DFT results

Crystal  Symmetry  System  Functional  V/N [Å³/atom]  expt.
cubic SrMg  Pm-3m, No. 221  -  PBE+D3(BJ)  34.9  -
trigonal PbSnMoO6  P312, No. 149  -  r²SCAN  14.3  -
trigonal Ti5HfCN5  P3m1, No. 156  -  PET-OMAD-S (machine-learned potential)  9.8  -
tetragonal ThSb2  P4/nmm, No. 129  (110) biaxial strain, ε = +1.5%  GGA-PBEsol  29.2  unstrained ThSb2 (P4/nmm): volume = 28.97 Å³/atom (diffraction)
half-Heusler MnPtSn  F-43m, No. 216  12 GPa  GGA-PBE  18.2  MnPtSn (F-43m) at ambient pressure: volume = 20.48 Å³/atom (diffraction)
cubic Pb2HfSnO6  Fm-3m, No. 225  4.5 GPa  SevenNet-l3i5 (machine-learned potential)  13.8  -
orthorhombic NiAgCuIn  Pmmm, No. 47  -  SevenNet-0 (machine-learned potential)  15.3  -
Suzuki phase Li6MgF8  -  -  GGA-PBEsol  9.1  -
cubic YCu  Pm-3m, No. 221  -  GGA-PBE  21.1  -
rock-salt MgSe  Fm-3m  -  GGA-PBEsol  20.2  -
orthorhombic ordered Ge0.5Si0.5O2  Imm2, No. 44  7.5 GPa  rigid-ion Morse (force field)  16.8  -
γ′-Co4N  -  opposite spins on successive (111) layers  GGA-PBEsol  9.7  -
tetragonal BaTiO3  P4mm  -  optB88-vdW  13.4  volume = 12.86 Å³/atom (diffraction)
In2PSb  P-4m2  -  PBEsol+D3(BJ)-ATM  28.9  -
8H-SiC  -  (0001) biaxial strain, ε = +1.6%  Tersoff (force field)  10.1  unstrained SiC (8-layer polytype, P63mc): volume = 10.34 Å³/atom (diffraction)
rhombohedral La2PbSnO6  R-3, No. 148  -  PBE+U  16.6  -
NiAgCu2In2  P-6m2  -  GGA-PBE  16.4  -
trigonal CdZnSeTe  P3m1, No. 156  -  GGA-PBEsol  28.1  -
Rb2PbCl6  Fm-3m  -  PBEsol+D3(BJ)  27.2  volume = 29.63 Å³/atom (diffraction)
tetragonal HfTaC2  P-4m2, No. 115  (100) biaxial strain, ε = -1%  GGA-PBEsol  14.4  -
K3PS4  I-42m  -  GGA-PBE  34.4  K3PS4 (Pnma): volume = 26.93 Å³/atom (diffraction)
rhombohedral ScTe2Sb3Se  R3m, No. 160  (10-10) biaxial strain, ε = -1%  GGA-PBE  29.2  -
trigonal In6As3SbP2  P31m, No. 157  -  r²SCAN  28.5  -
Co3InO6  R3  -  PET-OMat-S (machine-learned potential)  9.7  -